DFT results

Q: What does DFT (r2SCAN) give for ZrTiVN<sub>3</sub> (zirconium titanium vanadium nitride) (No. 156) (+0.8% biaxial strain in the (0001) plane)?
A: The volume is 10.2 Å³ per atom.

Task: estimate the MACE-MPA-0 (machine-learned potential) result for Ga<sub>2</sub>Al<sub>4</sub>P<sub>3</sub>Sb<sub>3</sub> (No. 115) (-3.6% biaxial strain in the (001) plane).
Answer: volume 24.0 Å³ per atom

Q: What does PET-OMAD-S (machine-learned potential) give for PbHg<sub>2</sub>ZnTe<sub>4</sub> (lead mercury zinc telluride) (No. 160)?
A: The volume is 35.2 Å³ per atom.

Task: estimate the SevenNet-0 (machine-learned potential) result for CoCu<sub>2</sub>Al<sub>3</sub> intermetallic (No. 123) (remark: doubtful: it relaxed to a cell whose proportions differ from the given one's by over 8%).
Answer: volume 12.8 Å³ per atom

Q: What does DFT (PBEsol) give for Cr5Ge3C (P63/mcm) (-1.2% uniaxial strain along [0001])?
A: The volume is 11.5 Å³ per atom.

Q: What does hybrid DFT (HSE06) give for Sc<sub>2</sub>Se<sub>2</sub>Te (No. 71) (-1% biaxial strain in the (001) plane)?
A: The volume is 26.6 Å³ per atom.

Q: What does HSE06+D3 give for AlB<sub>3</sub>N<sub>2</sub>As<sub>2</sub> (No. 25)?
A: The volume is 14.5 Å³ per atom.

Q: What does DFT (r2SCAN) give for HfTi<sub>3</sub>Se<sub>8</sub> (hafnium titanium selenide) (No. 12)?
A: The volume is 22.7 Å³ per atom.

Task: estimate the DFT (LDA) result for hexagonal close-packed Al (+1.6% uniaxial strain along [0001]) (remark: doubtful: the k-mesh, or the interpolation on it, may be too coarse).
Answer: volume 16.1 Å³ per atom
As measured, unstrained Al (Fm-3m) has a volume of 16.60 Å³/atom (diffraction).

Task: estimate the r2SCAN+D3(BJ) result for Ta2Sn3Te10 (P-3m1).
Answer: volume 30.5 Å³ per atom

Task: estimate the DFT (r2SCAN) result for VNi (Pm-3m).
Answer: volume 12.4 Å³ per atom

Q: What does DFT (PBEsol) give for MgMn<sub>2</sub>O<sub>4</sub> (magnesium manganese oxide) (No. 160) (remark: not the ground state)?
A: The volume is 10.0 Å³ per atom.
As measured, MgMn2O4 (I41/amd) has a volume of 10.88 Å³/atom (diffraction).